Simulation summary

formula	space group	system	method	average volume per atom [Å³ per atom]	measured
InGaAl4N3P3	Cm	+3% uniaxial strain along [100]	r2SCAN0+SOC	15.8	-
β-CN₂Sr	-	2 GPa	TPSS	16.9	CN2Sr (R-3m) at ambient pressure: volume 17.12 Å³/atom (293 K, diffraction)
NaS₂Y	#160	-	PET-OMat-S (machine-learned potential)	23.5	NaS2Y (R-3m): volume 22.49 Å³/atom (302 K, diffraction)
Cu₂S₂Se₂SiZn	#42	biaxially strained by -1% in the (001) plane	DFT-PBEsol	18.9	-
GeSi₃	#63	-	GFN1-xTB (tight binding)	22.6	-
O₆SbTeTl	#149	-	MACE-MPA-0 (machine-learned potential)	17.3	-
tetragonal S₂Si	-	-	rev-vdW-DF2	21.6	volume 21.34 Å³/atom (diffraction)
Ir2PtNiAl2	P4mm	-	BEEF-vdW	13.8	-